Calculated properties

Calculations on ordered MnCd0.5Hg0.5S1.5Se0.5 [Pm, #6] with HSE06 (remark: not the ground state; without LO-TO splitting) yield a top zone-centre optical mode of 289 cm-1.
With PET-MAD-S 1.6 (machine-learned potential), we obtain for SrCuSbF [P4/nmm] (remark: without LO-TO splitting) a top zone-centre optical mode of 301 cm-1.
Calculations on BaLaZn4 [P6/mmm, #191] with HSE06 (remark: without LO-TO splitting) yield a top zone-centre optical mode of 151 cm-1.
Calculations on CsAuF6 [R-3, #148] with r2SCAN+D3(BJ)-ATM (remark: without LO-TO splitting) yield a top zone-centre optical mode of 625 cm-1. Experimentally, it has a highest zone-centre phonon of 640 cm⁻¹ (powder, infrared absorption).
With PET-MAD-S 1.6 (machine-learned potential), we obtain for ordered HgS0.25Te0.75 [Pmm2, #25] (remark: without LO-TO splitting) a top zone-centre optical mode of 224 cm-1.
Calculations on Na2CaHfTe4 [P2/m] (-1.6% biaxial strain in the (001) plane) with r2SCAN (remark: without LO-TO splitting) yield a top zone-centre optical mode of 216 cm-1.
Calculations on SrSb2SnO6 [R3, #146] (at 4 GPa) with PBEsol (remark: without LO-TO splitting) yield a top zone-centre optical mode of 622 cm-1.
Calculations on 2H-YCuO2 (-1.6% uniaxial strain along [0001]) with PBEsol (remark: without LO-TO splitting) yield a top zone-centre optical mode of 750 cm-1.